Simulation summary

compound  space group  system  functional  remark  result  measured
SnTiPb2O6  #25  -  SevenNet-0 (machine-learned potential)  -  V/N 14 Å³/atom  -
cubic CoLaO3  #221  -  DFT-PBEsol  -  density of electronic states g(E) within roughly 0.2 eV on either side of the Fermi level 0.823 states/eV per atom; spin polarisation in the vicinity of the Fermi level -79.34 %  -
Zn2Mg3O5  #139  -  HSEsol  -  computed Eg^dir 4.828 eV  -
Al2Te3  #146  -  DFT-PBE  -  computed Eg^dir 0.603 eV  Al2Te3 (hexagonal, P63mc): band gap 2.2 eV
Cu5Pt  #12  +0.5% uniaxial strain parallel to [001]  DFT-PBEsol  -  density of electronic states g(E) within roughly 0.2 eV on either side of the Fermi level 0.321 states/eV per atom; strain-induced change in total energy 0.112 meV per atom; tension-positive uniaxial stress 0.712 GPa  -
SnMgN2  #156  -  DFT-PBEsol  -  lowest optical phonon frequency at Γ (imaginary shown as negative) 126.3 cm^-1  -
VHfBa2O6  #123  fixed Ba2TiVO6 cell  rSCAN  -  total magnetic moment per atom 0.1 Bohr magnetons per atom  -
Ni3Pt3CoMn  #115  -2.25% equibiaxial strain in (001)  DFT (LDA)  -  density of electronic states g(E) within roughly 0.2 eV on either side of the Fermi level 1.414 states/eV per atom; spin polarisation in the vicinity of the Fermi level 44.18 %; largest single-site spin moment (m_max) 2.724 μB; strain-induced change in total energy 13.69 meV per atom; average of the two in-plane principal stresses (tension taken as positive) -8.569 GPa  -
MoSnSe2Te2  #187  -  PBE+D3(BJ)  -  V/N 24 Å³/atom  -
GaInO2  #160  -  rev-vdW-DF2  -  formation energy -1.4 eV atom⁻¹  -
CdPbSSe  #156  -  DFT-PBEsol  -  V/N 31 Å³/atom  -
ZrPtSi2  Pmn21  +3% biaxial strain in the (001) plane, other dimensions held  MACE-MPA-0 (machine-learned potential)  -  strain-induced change in total energy 28.21 meV per atom; average of the two in-plane principal stresses (tension taken as positive) 8.739 GPa  -
cubic SrTiO3  Pm-3m  -  vdW-DF-cx  -  V/N 12 Å³/atom  volume 11.85 Å³/atom (diffraction)
Pt6MoNb  #187  +2% uniaxial strain parallel to [0001]  DFT-PBEsol  -  V/N 15 Å³/atom  -
Ti2HfO6  #21  -  DFT-PBEsol  -  electron effective mass 1.25 m₀  -
Cd2Ba3As4  #12  -1.2% uniaxial strain parallel to [010]  DFT-PBE  -  V/N 31 Å³/atom  unstrained Cd2Ba3As4 (C2/m): volume 29.56 Å³/atom (296 K, diffraction)
LuLaO3  #156  -1.6% uniaxial strain parallel to [0001]  DFT-PBE  -  V/N 15 Å³/atom  -
TiMoSe3Te  #11  -  DFT-PBEsol  -  density of electronic states g(E) within roughly 0.4 eV on either side of the Fermi level 0.346 states/eV per atom  -
Cr7Er3BC  #194  -  DFT-PBE  -  V/N 14 Å³/atom  -
TiSi2C3  P3m1  -  DFT-PBEsol  doubtful  directional harmonic mean hole mass ⟨1/mh*⟩⁻¹ 0.914 m₀  -
NbTaLi2O6  #146  -  revPBE  doubtful  electron effective mass 3.15 m₀  -
K3SbTe4  #161  uniaxially strained by -2.4% along [11-20], zero transverse strain  PW91  -  electron effective mass 0.43 m₀  -
CoFe6Mn  #139  -  DFT-PBE  -  total magnetic moment per atom 2.1 Bohr magnetons per atom  -
ZrRuPb2O6  #87  -  SevenNet-0 (machine-learned potential)  -  formation energy -1.7 eV atom⁻¹  -
ZnSiO3  #72  -  mBJ  -  computed Eg^dir 6.048 eV  -
PtTaS4  #10  -  LDA (VWN)  -  density of electronic states g(E) within roughly 0.2 eV on either side of the Fermi level 0.551 states/eV per atom  -
Al2GaSc3N6  #38  -  DFT-PBEsol  -  formation energy -1.4 eV atom⁻¹  -
2H-NbLiS2  -  P = 4 GPa  DFT-PBE  -  static εr 15  -
Zn3Hg2S4Se  #44  +1.5% shear, axes [100] and [010]  DFT-PBE  -  electron effective mass 0.06 m₀  -
C14 ZrMn2  P63/mmc  no spin  rSCAN  -  density of electronic states g(E) within roughly 0.4 eV on either side of the Fermi level 1.275 states/eV per atom  -
Zr3GeO8  #47  +1% uniaxial strain parallel to [010]  HSE06@PBE  -  computed Eg^dir 3.072 eV  -
W2NbTaSe8  #25  (010) in-plane biaxial strain of -3.6%, no out-of-plane cell relaxation  r2SCAN+D3(BJ)  -  mean distance to the closest neighbouring atom 2.533 Å; minimum first-shell distance around Ta 2.540 Å; distance from Ta to its farthest first-shell neighbor 2.552 Å  -